First-principles data

Formula & Space group & Case & Method & Result & experiment \\
\hline
CrMoC2 & #187 & (11-23) slab, without spin polarization & r²SCAN & γ_surf 3.5 J/m^2 & - \\
SnZn4S6 & #21 & - & r²SCAN & bulk modulus K 55 GPa & - \\
CuAsTeSe & #11 & (102) slab & r²SCAN & γ_surf 0.1 J/m^2 & - \\
LaCa3Si4 & #25 & - & Meep, on r2SCAN & wire-grid PER at 365 nm 32.9 dB; transmittance of the wire-grid polariser at a wavelength of 365 nm 64 % & - \\
trinickel boride & #62 & - & r²SCAN & modulus of rigidity 90 GPa; Young's modulus E 241 GPa & - \\
AgOs2B3 & #164 & - & r2SCAN+rVV10 & density 13.37 g/cm^3; energy relative to competing phases 107 meV per atom; E_coh 6.66 eV per atom; total density of states (TDOS) at EF 0.26 per eV per atom & - \\
Sn2InCa & #123 & - & r²SCAN & density 6.19 g/cm^3; energy relative to competing phases 47 meV per atom; E_coh 3.13 eV per atom; total density of states (TDOS) at EF 0.43 per eV per atom & - \\
In12Cd12Na5 & #217 & - & r²SCAN & density 6.76 g/cm^3; energy relative to competing phases 22 meV per atom; E_coh 1.73 eV per atom; total density of states (TDOS) at EF 0.39 per eV per atom & - \\
scandium orthoaluminate & #60 & - & r2SCAN, at 300 K with vibrations & phonon-corrected volume V at room temperature from the r2SCAN meta-GGA 12.22 A^3/atom & ScAlO3 (Pnma): volume 9.30 Å³/atom (diffraction) \\
RuY3Se2 & #71 & (130) slab & r²SCAN & γ_surf 0.7 J/m^2 & - \\
Y4AsSe3 & #194 & (10-10) slab & GGA-PBEsol & work function φ 3.4 eV & - \\
Co4ZrLu & #216 & - & r²SCAN & formation enthalpy -0.2 eV per atom & - \\